| crystal | symmetry | observed | method | result |
|---|---|---|---|---|
| PbAl2Te4 | I-4, no. 82 | - | HSE06 | calculated smallest direct band-gap energy E_g,dir 1.92 eV |
| B1 RbI | - | band gap 6.1 eV (rocksalt) | HSE06 | calculated smallest direct band-gap energy E_g,dir 4.91 eV |
| TlSr2TaO6 | C2/m, no. 12 | - | r2SCANh | calculated smallest direct band-gap energy E_g,dir 3.87 eV; ρ 7.84 g/cm^3; formation energy with respect to competing phases 10 meV/atom |
| ordered Cs0.6K0.4Au | R-3m, no. 166 | - | HSE06 | calculated smallest direct band-gap energy E_g,dir 1.73 eV |
| BiRuI | P21/m, no. 11 | - | HSE06 | calculated smallest direct band-gap energy E_g,dir 0.39 eV |
| KAs3O4Cl2 | P1, no. 1 | - | r2SCANh | calculated smallest direct band-gap energy E_g,dir 4.75 eV; ρ 3.07 g/cm^3; formation energy with respect to competing phases 42 meV/atom |
| BaCuSF | Cmcm | BaCuSF (P4/nmm): band gap 3.2 eV (298 K, bulk, undoped) | HSE06 | calculated smallest direct band-gap energy E_g,dir 2.33 eV |
| PdO2 | P63mc, no. 186 | - | HSE06 | calculated smallest direct band-gap energy E_g,dir 2.90 eV |
| Tl3AlF6 | Fm-3m, no. 225 | - | HSE06 | calculated smallest direct band-gap energy E_g,dir 4.65 eV |
| Cs2CaCl4 | I4/mmm, no. 139 | - | HSE06 | calculated smallest direct band-gap energy E_g,dir 6.53 eV |
| Ag3NbSe3S | R3m | - | HSE06 | calculated smallest direct band-gap energy E_g,dir 2.64 eV |
| SrI2 | R-3, no. 148 | - | HSE06 | calculated smallest direct band-gap energy E_g,dir 5.00 eV |
| CaZn2N2 | P-3m1, no. 164 | band gap 1.9 eV (crystalline CaZn2N2, powder, 300 K, optical absorption) | HSE06 | calculated smallest direct band-gap energy E_g,dir 1.86 eV; ρ 5.36 g/cm^3; formation energy with respect to competing phases -51 meV/atom |
| HfTe2 | P63mc, no. 186 | - | HSE06 | calculated smallest direct band-gap energy E_g,dir 1.07 eV |
| K2PdI2Br4 | Imm2, no. 44 | - | HSE06 | calculated smallest direct band-gap energy E_g,dir 0.65 eV |
| Rh2TeBr4Cl | P-1 | - | HSE06 | calculated smallest direct band-gap energy E_g,dir 1.71 eV |
| Ba2LuTaO6 | Fm-3m | - | r2SCANh | calculated smallest direct band-gap energy E_g,dir 4.90 eV; ρ 8.22 g/cm^3; formation energy with respect to competing phases -105 meV/atom |
| YCuMgSeS2 | Cmcm, no. 63 | - | HSE06 | calculated smallest direct band-gap energy E_g,dir 2.02 eV; ρ 4.53 g/cm^3; formation energy with respect to competing phases 94 meV/atom |
| Pb2ZnTeO6 | R-3 | - | r2SCANh | calculated smallest direct band-gap energy E_g,dir 3.47 eV; ρ 9.15 g/cm^3; formation energy with respect to competing phases 34 meV/atom |
| ZrSe3 | P21/m, no. 11 | - | HSE06+D3 | calculated smallest direct band-gap energy E_g,dir 1.08 eV; ρ 6.07 g/cm^3; formation energy with respect to competing phases -102 meV/atom |
| La2MoO6 | I-42m, no. 121 | band gap 3.65 eV (powder, absorption edge from reflection spectrum) | HSE06 | calculated smallest direct band-gap energy E_g,dir 5.30 eV; ρ 5.26 g/cm^3; formation energy with respect to competing phases 63 meV/atom |
| PdB2S4 | I4/m, no. 87 | - | HSE06 | calculated smallest direct band-gap energy E_g,dir 2.68 eV |
| LaBeZnH7 | Cm, no. 8 | - | r2SCANh | calculated smallest direct band-gap energy E_g,dir 3.27 eV; ρ 3.86 g/cm^3 |
| KAsO3 | I4132, no. 214 | - | HSE06 | calculated smallest direct band-gap energy E_g,dir 4.95 eV |